Task: estimate the r2SCAN+rVV10 result for Mo2TiTe6 [R-3].
Answer: mean atomic volume 26.3 Å³/atom

Task: estimate the CAM-B3LYP result for MgTl2SiSe4 [I-42m] (+2% biaxial strain parallel to (001), zero out-of-plane strain).
Answer: theoretical Eg 3.55 eV

Task: estimate the r2SCAN+D3(BJ) result for cubic ZnTe.
Answer: mean atomic volume 27.7 Å³/atom
In the lab, it shows a volume of 28.22 Å³/atom (diffraction).

Q: What does HSE06+D3(BJ) give for Sn3SSe5 [R3]?
A: The formation energy per atom is -0.47 eV/atom.

Q: What does PET-MAD-S 1.6 (machine-learned potential) give for Cd2NF [I4_1/amd] (remark: doubtful: the cell is unstable against strain in DFT)?
A: The elastic tensor component C11 is 135.6 GPa, the elastic tensor component C12 is 172.8 GPa, the elastic tensor component C13 is 68.87 GPa, the elastic tensor component C33 is 64.14 GPa and the elastic tensor component C44 is 29.25 GPa.

Q: What does r²SCAN give for CuHg2InTeS3 [P1]?
A: The mean atomic volume is 25.6 Å³/atom.

Task: estimate the CHGNet 0.3.0 (machine-learned potential) result for Al4AsS3 [I4/mmm].
Answer: wavenumber of the lowest-lying optical phonon at the Brillouin zone centre (negative if imaginary) -335.8 cm^-1

Task: estimate the PET-OMat-S (machine-learned potential) result for K3MgCdBiO6 [C2].
Answer: wavenumber of the lowest-lying optical phonon at the Brillouin zone centre (negative if imaginary) 90.29 cm^-1

Task: estimate the GGA-PBEsol result for LiCuGa2SeS3 [Cm].
Answer: transverse wave speed cT in a polycrystalline solid 2.633 km s⁻¹ and θD from elastic constants 325.6 K

Task: estimate the LDA result for Na3PSe4 [Pmn2_1] (fixed Ag3PSe4 cell).
Answer: theoretical Eg^dir 1.407 eV

Task: estimate the GGA-PBEsol result for BaNiSn3 [I4mm] ((001) biaxial strain, ε = -1%).
Answer: theoretical Eg 0.00 eV

Q: What does r²SCAN give for CdZn4S2Te3 [Cm] (remark: doubtful)?
A: The direction-averaged hole mass mh (harmonic mean) is 0.267 m_e.

Task: estimate the GGA-PBEsol result for CoB [Pnma] ((001) biaxial strain, ε = +0.8%).
Answer: wavenumber of the lowest-lying optical phonon at the Brillouin zone centre (negative if imaginary) 198.6 cm^-1

Q: What does TM give for BaCaZnTe3 [Cmcm] (shear strain of +4.5% between the [001] and [100] directions)?
A: The theoretical Eg^dir is 1.599 eV.

Task: estimate the GGA-PBEsol result for Ti3B2 [P4/mbm].
Answer: DOS within ~0.2 eV of EF 1.094 states/eV per atom

Q: What does r²SCAN give for YRu2GeAs [I4mm]?
A: The mean atomic volume is 17.5 Å³/atom.